ordered SmMg1.5Cd0.5 (P4/mmm, #123) by the Hubbard-I limit (on PBEsol, with multiplets scaled to measurement) => unoccupied 4f level position (E_F = 0) 0.48 eV, lanthanide valence in the Hubbard-I approximation 3
SmAg2In (Fm-3m, #225) by the Hubbard-I limit (on PBEsol, with multiplets scaled to measurement) => unoccupied 4f level position (E_F = 0) 1.02 eV, lanthanide valence in the Hubbard-I approximation 3